Simulation summary

ε-Au3In, +0.75% (001) biaxial strain
functional: r2SCAN meta-GGA
volume: 18.5 Å³ per atom
expt.: unstrained Au3In (Pmmn): volume 17.98 Å³/atom (diffraction)

Hf3Te2 (I4/mmm), +2.4% (001) biaxial strain
functional: LAK
density of states within about 0.2 eV of the Fermi level: 0.467 states/eV per atom

Ga2NSb (P3m1), under +1.5% shear between [1-100] and [0001]
functional: DFT (PBEsol)
mean distance to the nearest neighbour: 2.154 Å
shortest distance from N to its first shell of neighbours: 1.949 Å
longest distance from N to its first shell of neighbours: 2.099 Å

BeZn3SeTe3 (Amm2)
functional: WC
electron effective mass: 0.12 electron masses

PtCu3Al4 (Im-3m)
functional: HISS
density of states within about 0.2 eV of the Fermi level: 0.157 states/eV per atom

Cs2BaTe2 (Ibam), with the lattice vectors of Cs2PbTe2
functional: HSE06 hybrid DFT
computed smallest direct gap: 3.043 eV
hole mass (harmonic mean over directions): 1.081 m_e

BaMgAg5P2 (P4/mmm)
functional: optPBE-vdW
remark: doubtful: it includes the strain energy of another functional's geometry
formation energy: -0.30 eV per atom

MgHg3Se2Te2 (P3m1)
functional: PET-OMat-S (machine-learned potential)
shear modulus (Hill average): 12.83 GPa
Young's modulus (Hill average): 34.47 GPa
elastic constant C11: 54.92 GPa
elastic constant C12: 31.02 GPa
elastic constant C13: 23.49 GPa
elastic constant C33: 63.97 GPa

Fe8Co4GaGe3 (P-43m)
functional: DFT (PBEsol)
magnetic moment: 1.21 μB per atom

GaSnBi2 (Fm-3m)
functional: rMS-RPBEl
formation energy: 0.11 eV per atom

Al5NAs2Sb2 (R3m), on the lattice of Ga5NAs2Sb2
functional: MS1
density of states within about 0.2 eV of the Fermi level: 0.093 states/eV per atom

Ir2Te (P63/mmc)
functional: r2SCAN meta-GGA
elastic constant C33: 279.1 GPa
elastic constant C44: 73.35 GPa
Poisson's ratio (Hill average): 0.359
longitudinal speed of sound in a polycrystal: 4.298 km/s
transverse speed of sound in a polycrystal: 2.014 km/s
elastic Debye temperature: 254.7 K

Hf3FeRh2 (P4/mmm), +2.4% (001) biaxial strain
functional: MS-B86bl
density of states within about 0.2 eV of the Fermi level: 0.681 states/eV per atom
spin polarisation near the Fermi level: 24.27 %
largest spin moment on one atom: 1.283 μB

Zr2NiGa3 (R-3m), with the lattice vectors of Zr2AuGa3
functional: r2SCAN meta-GGA
computed band gap: 0.00 eV

Li2ThBi2 (P-3m1), P = 1 GPa
functional: HSE06 hybrid DFT
computed smallest direct gap: 1.270 eV
hole mass (harmonic mean over directions): 0.219 m_e

Zr6PdSe2 (P-62m), P = 15 GPa
functional: HSE06 hybrid DFT
computed band gap: 0.00 eV

NiRhAl2 (Imm2)
functional: r²SCAN+rVV10
remark: doubtful: it includes the strain energy of another functional's geometry
formation energy: -0.65 eV per atom

MgTaCo6 (P4/mmm)
functional: BLYP
magnetic moment: 0.80 μB per atom

Fe5Ge2 (Ibam), -1% biaxial strain in the (001) plane
functional: DFT (PBEsol)
lattice constant a: 5.605 Å
lattice constant b: 11.03 Å
lattice constant c: 5.324 Å
density: 8.568 g/cm³
mean distance to the nearest neighbour: 2.417 Å
shortest distance from Fe to its first shell of neighbours: 2.410 Å

CeFeGe2 (Cmcm)
functional: r2SCAN meta-GGA
density: 7.798 g/cm³
mean distance to the nearest neighbour: 2.512 Å
lattice constant a: 4.154 Å
lattice constant b: 16.81 Å
lattice constant c: 4.163 Å
mean distance from the Ge site to its first shell of neighbours: 2.423 Å

Cu3GaTe4 (I-42m), on the lattice of Ag3GaTe4
functional: r2SCAN meta-GGA
elastic constant C33: 37.99 GPa
elastic constant C44: 20.08 GPa
Poisson's ratio (Hill average): 0.227
longitudinal speed of sound in a polycrystal: 2.890 km/s
transverse speed of sound in a polycrystal: 1.718 km/s
elastic Debye temperature: 180.7 K

AlTeF (P-1)
functional: HSE06+D3(BJ)
computed band gap: 2.66 eV

MoW7 (P4/mmm)
functional: DFT (PBEsol)
volume: 15.7 Å³ per atom

Cd6S5Se (R3m)
functional: DFT (PBEsol)
electron effective mass: 0.10 electron masses

LaTiAgN (Cmcm)
functional: DFT (PBEsol)
volume: 17.6 Å³ per atom

HgInAsSe (R3m)
functional: DFT-LDA
remark: doubtful: it includes the strain energy of another functional's geometry
formation energy: -0.22 eV per atom

C4H10NO5Re (Pca21), P = 1.5 GPa
functional: HSE06+D3
computed band gap: 5.20 eV

HgSbAs (P3m1)
functional: HSE06 hybrid DFT
remark: doubtful: it relaxed to a cell whose proportions differ from the given one's by over 8%
computed band gap: 0.00 eV

Ca2InSbO6 (R3)
functional: r2SCAN meta-GGA
electron effective mass: 0.40 electron masses

Ga2TeSe (P63mc), -0.8% biaxial strain in the (0001) plane
functional: r²SCAN+D3(BJ)
remark: doubtful
lattice constant c: 16.57 Å

Sc5SeP4 (R-3m)
functional: DFT (PBEsol)
elastic constant C33: 164.8 GPa
elastic constant C44: 82.03 GPa
Poisson's ratio (Hill average): 0.228
longitudinal speed of sound in a polycrystal: 7.007 km/s
transverse speed of sound in a polycrystal: 4.159 km/s
elastic Debye temperature: 519.2 K

Al2TaC2 (Immm), P = 3 GPa
functional: PET-OMAD-S (machine-learned potential)
volume: 11.6 Å³ per atom